- ordered InP0.5As0.5 [P3m1, No. 156]: HSE06@PBE theoretical smallest direct gap 0.746 eV
- thallium(I) chloride (TlCl) [Fm-3m, No. 225], on the lattice of CsCl: GGA-PBEsol theoretical smallest direct gap 2.838 eV [expt.: unstrained TlCl (Pm-3m): smallest direct gap = 3.42 eV]
- GaAl2N3 [P-3m1, No. 164]: GGA-PBEsol theoretical smallest direct gap 3.958 eV [expt.: GaAl2N3 (alloy, P63mc): band gap = 4.87 eV (film, optical transmittance and reflectance)]
- vacancy-ordered double perovskite cesium tellurium chloride: GGA-PBE theoretical smallest direct gap 2.846 eV
- w-boron nitride [P63mc, No. 186]: GW (G0W0 from PBE) theoretical smallest direct gap 10.28 eV [expt.: BN (hexagonal (h-BN), P63/mmc): smallest direct gap = 6.45 eV (film, doped, 300 K, photocurrent excitation spectroscopy)]
- indium phosphide (InP), +1% biaxial strain in the (111) plane: DFT-LDA theoretical smallest direct gap 0.366 eV [expt.: unstrained InP (zincblende, F-43m): band gap = 1.34 eV (300 K, direct)]
- zinc blende beryllium selenide: RPBE theoretical smallest direct gap 4.495 eV [expt.: smallest direct gap = 5.5 eV (zincblende, direct gap at zone centre)]
- cubic aluminum phosphide, +0.8% uniaxial strain along [001]: GW (G0W0 from PBE) theoretical smallest direct gap 4.174 eV [expt.: unstrained AlP (F-43m): smallest direct gap = 3.6 eV (298 K, at zone centre)]
- InBPSb [P3m1, No. 156]: LAK theoretical smallest direct gap 0.799 eV
- brucite MgH2O2 [P-3m1], at 1.5 GPa: r2SCAN+D4 theoretical smallest direct gap 5.466 eV
- cristobalite-type boron phosphate, +2% biaxial strain in the (100) plane: HSE06@PBE theoretical smallest direct gap 9.458 eV
- zinc oxide (ZnO) [F-43m, No. 216], +1% uniaxial strain along [001]: PBE0@PBE theoretical smallest direct gap 3.160 eV [expt.: unstrained ZnO (zinc blende, F-43m): band gap = 3.27 eV]